Calculated properties

formula	symmetry	system	lab value	method	remark	result
K2NaMnCl6	I4/m	neutral Cl interstitial, 30-atom cell	-	PBEsol	-	maximum spin magnetic moment on a single atom 3.515 μ_B
ilmenite-type zinc metatitanate	R-3, no. 148	Mo at the Ti position, 1 out of 8	-	vdW-DF-cx	-	total magnetic moment per cell 2 μ_B; maximum spin magnetic moment on a single atom 1.335 μ_B
(010)-oriented scandium(III) telluride surface	P2_1/m, no. 11	t_film = 4.1 Å	-	HSE06	-	surface energy σ 0.37 J/m2
Ga4P3Bi	P-43m, no. 215	-	-	LDA	-	V/N 22.4 Å³ per atom
MgZrN2	-	thin film exposing the (001) face, t_film ≈ 11 Å, surface ∥ parent {11-20}_hex, Cu replacing the outermost Mg	-	HSEsol	doubtful: this k-mesh is coarse for a metal	E_vac − E_F 3.39 eV
Ba4Au5Ge3	Cm, no. 8	neutral Ge vacancy (next to 3 Au and 1 Ge), relative to the pure elements, supercell of 36 atoms	-	PET-OMat-S (machine-learned potential)	-	defect formation enthalpy ΔH_f 1.08 eV
ordered GaP0.75Sb0.25	Cm, no. 8	-	-	AM05	doubtful: it includes the strain energy of another functional's geometry	ΔE_f -0.29 eV atom⁻¹
Rb2WF4Cl2	C2/m, no. 12	-	-	r²SCAN	-	a-axis lattice constant 12.12 angstrom; b 6.276 angstrom; unit-cell parameter c 5.068 angstrom; D_calc 4.326 g/cm³; mean nearest-neighbor separation 2.267 angstrom; lattice parameter β (conventional cell) 92.65 °
MnFeNi5Ga	Amm2, no. 38	-	-	r²SCAN	-	DOS within ~0.4 eV of E_F 0.672 states/eV per atom; spin polarization P close to the Fermi level -44.79 %; maximum spin magnetic moment on a single atom 3.703 μ_B
Ti5Ge3	P-31m	Ga substituting for Ge, 1 in 18	-	vdW-DF3-opt1	doubtful: it includes the strain energy of another functional's geometry	substitution energy 0.70 eV
ordered Cs0.5K0.5InPb	P4mm, no. 99	neutral Cs interstitial, 24-atom host supercell	-	r2SCAN-L	doubtful	DOS within ~0.4 eV of E_F 0.217 states/eV per atom
YVO4	I41/amd	C substituting for O, 1 in 24	undoped YVO4 (I41/amd): band gap = 3.8 eV	r²SCAN	-	computed width of the largest electronic gap close to E_F 1.709 eV; computed occupied-unoccupied gap 1.709 eV
In2GaAlSb4	P-4m2	neutral Al-on-Ga antisite, 32-atom cell	-	HSE06	-	computed width of the largest electronic gap close to E_F 0.826 eV; computed occupied-unoccupied gap 0.826 eV
(11-20)-oriented SrNiF6 surface	R-3m, no. 166	t_film = 10.7 Å	-	PBEsol	-	E_vac − E_VBM 8.63 eV
Pd3Se	Cmcm	(110) surface, 13.6 Å film	-	HSE06	doubtful: it includes the strain energy of another functional's geometry	surface energy σ 1.06 J/m2
SrYSe2F	P4/nmm, no. 129	-	-	HSE06	doubtful: it includes the strain energy of another functional's geometry	ΔE_f -2.70 eV atom⁻¹
Ruddlesden-Popper Ba2SnO4	I4/mmm	-	volume = 16.17 Å³/atom (diffraction)	PBEsol	-	V/N 16.2 Å³ per atom
(010)-oriented Ir2Ni surface	Immm, no. 71	t_film = 12.9 Å	-	r²SCAN	-	DOS within ~0.2 eV of E_F 1.190 states/eV per atom
Ga2AlBN4	P-42m, no. 111	neutral Ga vacancy, 32-atom host supercell	-	LDA	-	computed width of the largest electronic gap close to E_F 2.406 eV
Fe5CoNi4	P4/m	(110) surface, 7.9 Å film	-	PBEsol	-	total magnetic moment per atom 1.78 μB/atom
SrCa2ZnO4	Cmcm, no. 63	Al at the Zn position, 1 out of 4	-	PET-MAD-S 1.6 (machine-learned potential)	-	substitution energy -2.23 eV
Si3CN4	Pm	-	-	RPA@r2SCAN	-	energy relative to the composition-weighted average of CN and SiN in their Pnnm forms 183.9 meV per atom
AsSe2	C2/m, no. 12	2D sheet, 3-layer	-	r2SCAN+D3(BJ)	-	reciprocal of the direction-averaged inverse hole effective mass 0.285 m_0
ordered Ba1.5Ca0.5GeO4	P-3m1, no. 164	Cl at the O position (2-fold site), 1 out of 16	-	GW (G0W0@r2SCAN)	-	computed occupied-unoccupied gap 2.601 eV
ordered Hf0.5Ti3.5CN	Pmm2, no. 25	P at the C position (site 2 of 2), 1 out of 8	-	HSE06	-	DOS within ~0.4 eV of E_F 0.390 states/eV per atom
niobium pentoxide	C2/m, no. 12	Co at the Nb position, 25% Co doping	-	PBEsol	-	total magnetic moment per cell 2 μ_B; maximum spin magnetic moment on a single atom 1.077 μ_B
Y3CuZn2	P4/mmm, no. 123	-	-	HSE06	-	V/N 22.5 Å³ per atom
(100)-oriented TaNb8 surface	I4/mmm, no. 139	t_film = 9.8 Å	-	HSE06	-	computed band-gap energy 0.00 eV
TlAuI6	C2/m	(100) surface, 14.7 Å film	-	r²SCAN	-	mean nearest-neighbor separation 2.797 angstrom; vertical distance between the film's topmost and bottommost nuclei 12.86 angstrom; minimum interatomic distance 2.579 angstrom
Au16Al7Ge	Cmmm, no. 65	pair arrangement: intermediate	-	r2SCAN+D3(BJ)	-	DOS within ~0.4 eV of E_F 0.228 states/eV per atom; defect–defect interaction energy (negative if attractive) -0.037 eV
wolframite-type MgWO4	P2/c	Co substituting for W, 12.5% Co	-	LDA+U	-	total magnetic moment per cell 3 μ_B; maximum spin magnetic moment on a single atom 1.309 μ_B
NbRhAl2	Cmmm, no. 65	-	-	r²SCAN	-	a-axis lattice constant 4.157 angstrom; b 4.158 angstrom; unit-cell parameter c 6.901 angstrom; D_calc 6.955 g/cm³; mean nearest-neighbor separation 2.632 angstrom; avg. distance from Nb to its 12 NNs 2.885 angstrom